compound & space group & theory & result & observed \\
\hline
Sc₃Zr₃FeBi₂ & P6̄2m & DFT-r2SCAN & computed band gap 0.0 eV & - \\
CsSc3F10 & Pmma & DFT-r2SCAN & atomic volume 15 Å3/atom & - \\
NiFeO3 & R3 & r2SCAN+U shifted to the HSE06 gap & refractive index at 589 nm (E ⊥ c) 3.29; refractive index n in the crystallographic c direction at λ = 589 nm 3.64 & - \\
Ti₃PdC & Cmcm & DFT-r2SCAN & L* 76; CIELAB red-green coordinate a* 4; b* 8; chroma C* 9 & - \\
K3Bi2ScTe6 & C2/m & r2SCAN+rVV10 & computed minimum vertical band gap in the presence of SOC 1.41 eV & - \\
CaCu2AgAs2 & P-3m1 & DFT-r2SCAN & NN Cu–As separation 2.40 Å; NN Cu–Ag separation 2.76 Å; NN Ca–As separation 3.03 Å & - \\
(C₃H₅ON₂)(NO₃) & Cc & r2SCAN+rVV10 & atomic volume 9 Å3/atom & volume = 9.47 Å³/atom (173 K, diffraction) \\
Sr2YAlTe5 & Cmc21 & r2SCAN+rVV10 shifted to the HSE06 gap & refractive index along the a axis at 589 nm 3.00; index of refraction for b-polarized light (589 nm) 2.88; refractive index n in the crystallographic c direction at λ = 589 nm 3.05 & - \\
RbBiTeSe & R3m & DFT-HSE06 & computed band gap 1.7 eV & - \\
Ba₂IrPtAl₄ & Amm2 & DFT-r2SCAN & formation energy from the elements -0.8 eV/atom & - \\
Sc₂RhCu & Fm3̄m & DFT-r2SCAN & wavelength of the dip in R(λ) 470 nm; reflectance at the dip 30 % & - \\
ScFeRh4Ga2 & P4/mmm & DFT-r2SCAN & largest magnetic moment from the spin density integrated over an atomic sphere 3.39 μB & - \\